First-principles data

- InGa4AlSb6 in R3: PET-OMat-S+D3(BJ) (machine-learned potential) wavenumber of the lowest-lying optical phonon at the Brillouin zone centre (negative if imaginary) 33.80 cm-1
- SnMo3Se8 in P-6m2: GFN1-xTB (tight binding) (remark: doubtful: it relaxed to a cell whose proportions differ from the given one's by over 8%) volume per atom 19.9 A^3/atom
- TaPb2BiO6 in Amm2: SevenNet-l3i5 (machine-learned potential) formation energy per atom -1.70 eV/atom
- rock-salt HfN in Fm-3m: LDA length of lattice vector a 4.464 Å, theoretical density 14.37 g/cm³, mean NN distance 2.232 Å; vs experiment: a = 4.52 Å (fcc), density = 13.9 g/cm³ (cubic)
- Mg3Zn2S3Se2 in R3m: PBEsol electron effective mass m* 0.16 mₑ
- V2O5 (divanadium pentoxide) in P-1, (100) in-plane biaxial strain of +3%: PBE+D3(BJ) energy relative to the unstrained structure 17.17 meV/atom, average in-plane stress (σxx + σyy)/2 (tensile > 0) 7.202 GPa
- WP in P63/mmc: PBE volume per atom 14.6 A^3/atom; vs experiment: WP (Pnma): volume = 14.39 Å³/atom (diffraction)
- Ta2Ru2NiCo3 in C2/m: PBEsol theoretical density 13.13 g/cm³, mean NN distance 2.611 Å, length of lattice vector a 9.025 Å, unit-cell parameter b 5.257 Å, lattice parameter c 5.226 Å, lattice angle β of the conventional cell 125.3 degrees
- 3C-SiC in F-43m, +3% uniaxial strain along [110]: MEAM (force field) energy relative to the unstrained structure 9.430 meV/atom, uniaxial stress σ (positive in tension) 9.727 GPa
- ordered In0.75Ga0.25Te0.5Se0.5 in P3m1, (0001) in-plane biaxial strain of +1.6%: rev-vdW-DF2 energy relative to the unstrained structure 3.265 meV/atom, average in-plane stress (σxx + σyy)/2 (tensile > 0) 1.007 GPa
- ordered Zn0.5Cd0.5Te in P-4m2, at 1.5 GPa: r2SCAN volume per atom 30.8 A^3/atom
- MoPtS4 in P2/m, at 1 GPa: rev-vdW-DF2 maximum first-shell Mo–neighbour separation r_max 2.431 Å, change in cell volume -2.306 %